With PBE, we obtain for monoclinic zinc tungstate(001) (10.0 Å film) an average nearest-neighbor distance ⟨dNN⟩ of 1.841 Å, a z_max − z_min of the slab's atomic positions of 9.600 Å and a min. internuclear distance of 1.793 Å.

Calculations on InGaSb2 (space group C222) with PBEsol yield a lattice parameter along the a axis of 3.165 Å, a b lattice parameter of 23.69 Å, a cell parameter along the c axis of 7.942 Å, a volumetric mass density of 7.163 g/cm³, an average nearest-neighbor distance ⟨dNN⟩ of 2.876 Å and an avg. distance from In to its 6 NNs of 3.040 Å.

Calculations on C1 Ge2 Si3 (space group Imm2) with LDA yield a density of electronic states g(E) within roughly 0.2 eV on either side of the Fermi level of 0.083 states/eV per atom.

Measurements on NiSi (Pnma) find a work function of 4.84 eV. Calculations on B20 nickel monosilicide(001) (space group P213) (6.7 Å film) with r2SCAN yield a work function φ of 4.7 eV.

Experimentally, Ag1 As1 K2 (C2221) has a volume of 29.86 Å³/atom (diffraction). With PBE, we obtain for Ag1 As1 K2 (space group Cmcm) a volume per atom of 31 Å³/atom.

Calculations on a neutral missing Fe atom in a sheet of FePS3 (iron phosphorus trisulfide) (30-atom cell) with HSEsol yield an electron affinity of 4.4 eV.

With PBE+U, we obtain for Hf1 O8 Si2 Ti1 (space group Immm) (remark: doubtful: it includes the strain energy of another functional's geometry) an excess enthalpy over a mechanical mixture of Cmmm TiSiO4 and Cmmm HfSiO4 of 6.822 meV per atom.

When BN (cubic, F-43m) is measured, the electron affinity is -0.3 eV. Calculations on a sheet of BN (space group P-6m2) (2 layers) with revPBE (remark: doubtful) yield an electron affinity of 1.2 eV.